Calculations on AlCo₂Ta (space group Fm3̄m, #225) with PBEsol+SOC yield a magnetic moment of 0.48 μB per atom. Experimentally, AlCo2Ta (Fm-3m) has a saturation moment per atom of 0.375 μB (L2_1).
Calculations on MnPtCu2 (space group P4/mmm) (at 7.5 GPa) with vdW-DF yield a magnetic moment of 1.14 μB per atom.
With DFT-LDA, we obtain for SnMnTlKI₆ (space group R3, #146) a magnetic moment of 0.50 μB per atom.
With HSE06 hybrid DFT, we obtain for V2AgO6 (space group P-1) (at 2 GPa) (remark: doubtful: the run may have ended in a false, metastable or unconverged electronic or spin state) a magnetic moment of 0.04 μB per atom.
Calculations on AgNiF₄ (space group Cmmm, #65) with PBEsol+SOC yield a magnetic moment of 0.18 μB per atom.
With r2SCAN meta-GGA, we obtain for Pd₃NiFe₁₂ (space group Pm3̄m, #221) a magnetic moment of 2.32 μB per atom.
Calculations on UAg2Si2 (space group I4/mmm) with HSE06 hybrid DFT yield a magnetic moment of 0.59 μB per atom.
Calculations on NiCoFe₅ (space group Cm, #8) (-4.5% (100) biaxial strain, out-of-plane dimension fixed) with optB88-vdW yield a magnetic moment of 2.10 μB per atom.
With DFT (PBEsol), we obtain for Pd₅MnSb (space group P4/mmm, #123) a magnetic moment of 0.63 μB per atom.
With TM, we obtain for SnCr₂MnSe₆ (space group R3, #146) (with the lattice vectors of MnCr₂GeSe₆) a magnetic moment of 1.08 μB per atom.
Calculations on SnCo₂ (space group P6₃/mmc, #194) with DFT (PBEsol) yield a magnetic moment of 0.39 μB per atom. As measured, SnCo2 (P63/mmc) has a saturation moment per atom of 0.2667 μB (polycrystal, 10 K, magnetometry).
With HSE06 hybrid DFT, we obtain for Ta4ReS10 (space group Cm) (on the lattice of Ta4ReSe10) a magnetic moment of 0.14 μB per atom.